Co4CuPt5 (P4/mmm, tetragonal), +2% (001) biaxial strain
functional: DFT-PBEsol
magnetic moment: 0.95 μB/atom

C4H16Cl4FeN2 (P21/c), at 1.5 GPa
functional: rVV10
magnetic moment: 0.15 μB/atom

C10H10FeN4O10 (P-1, triclinic), pressurized to 4.5 GPa
functional: r2SCAN+rVV10
magnetic moment: 0.11 μB/atom

Co3Ge3Pd2 (P3m1, trigonal), lattice parameters set to Co3Pd2Ni3 values
functional: DFT-PBEsol
magnetic moment: 0.25 μB/atom

CoCuTi4 (P4/mmm, tetragonal)
functional: DFT-PBEsol
magnetic moment: 0.04 μB/atom

Ba3IrO6 (C2/m, monoclinic), +2.4% (010) biaxial strain
functional: SCAN
magnetic moment: 0.30 μB/atom

Fe2Rh3Pt2 (C2/m)
functional: DFT-HSE06
remark: not the ground state
magnetic moment: 1.56 μB/atom

Mn3Pt (Pm-3n, cubic)
functional: PBEsol+SOC
remark: not the ground state
magnetic moment: 2.48 μB/atom

InPu2Si (P4/mmm, tetragonal)
functional: DFT (LDA)
remark: not the ground state
magnetic moment: 0.00 μB/atom

CrTe2 (C2/m, monoclinic), lattice parameters set to VTe2 values
functional: rev-vdW-DF2
magnetic moment: 0.78 μB/atom
lab value: unstrained CrTe2 (P-3m1): saturation moment per atom = 0.7 μB (magnetisation)

AsCrPt5 (P4/mmm, tetragonal)
functional: DFT-r2SCAN
magnetic moment: 0.48 μB/atom

beta-CrO4P, AFM, alternating (010) planes
functional: optB88-vdW
magnetic moment: 0.00 μB/atom

Co3Mn (P6_3/mmc, hexagonal), +2% (0001) biaxial strain
functional: r2SCAN-L
magnetic moment: 0.71 μB/atom
lab value: unstrained Co0.75Mn0.25 (alloy, Fm-3m): saturation moment per atom = 0.5 μB (magnetisation)

PuSi3 (P4/mmm, tetragonal)
functional: PBEsol+SOC
magnetic moment: 0.00 μB/atom

Fe2In4LuY (Amm2, orthorhombic)
functional: DFT-r2SCAN
magnetic moment: 0.56 μB/atom

Fe5MnPt4 (P4/mmm, tetragonal)
functional: DFT-HSE06
magnetic moment: 2.19 μB/atom

Al4Co3Pt (Im-3m, cubic)
functional: LAK
magnetic moment: 0.27 μB/atom

BiNaO6RuSb (R3, rhombohedral), +1.2% (0001) biaxial strain
functional: DFT-PBEsol
magnetic moment: 0.10 μB/atom

Al3Ni5 (P3m1, trigonal), FM spin arrangement
functional: DFT-HSE06
magnetic moment: 0.26 μB/atom

MnSe (P-3m1, trigonal)
functional: DFT-HSE06
magnetic moment: 0.00 μB/atom

Mo2S8TaV (P3m1, trigonal)
functional: rev-vdW-DF2
magnetic moment: 0.07 μB/atom

Au2Ta5V (P-4m2, tetragonal)
functional: DFT-PBEsol
magnetic moment: 0.22 μB/atom

FeCoNi6B4 (Amm2), at 4 GPa
functional: DFT-PBEsol
magnetic moment: 0.19 μB/atom

SmCo2P2 (I4/mmm), +1.6% uniaxial strain along [001], other dimensions held
functional: r2SCAN+SOC
magnetic moment: 1.41 μB/atom

Cr2S4Zr (C2/m, monoclinic), FM spin arrangement
functional: DFT-PBEsol
magnetic moment: 0.85 μB/atom

MnNi2 (C2/m), +2.25% uniaxial strain along [010], other dimensions held
functional: DFT-r2SCAN
magnetic moment: 0.00 μB/atom

GaGeMn6 (P4/mmm, tetragonal), ε_biax = +2% in the (100) plane, all other strains zero
functional: DFT-PBEsol
magnetic moment: 0.29 μB/atom

PbLaFeSnO6 (Pc)
functional: MS0
remark: not the ground state
magnetic moment: 0.50 μB/atom

CoCuTi (P4/nmm, tetragonal)
functional: DFT-r2SCAN
magnetic moment: 0.29 μB/atom

Au9Cu2Fe (P4/mmm, tetragonal)
functional: DFT-r2SCAN
magnetic moment: 0.27 μB/atom

ScTiMn4 (F-43m), spins tetrahedral
functional: WC
magnetic moment: 0.00 μB/atom

CaCu3O4 (Cmmm), -1.5% uniaxial strain along [010], other dimensions held
functional: DFT-HSE06
remark: doubtful
magnetic moment: 0.12 μB/atom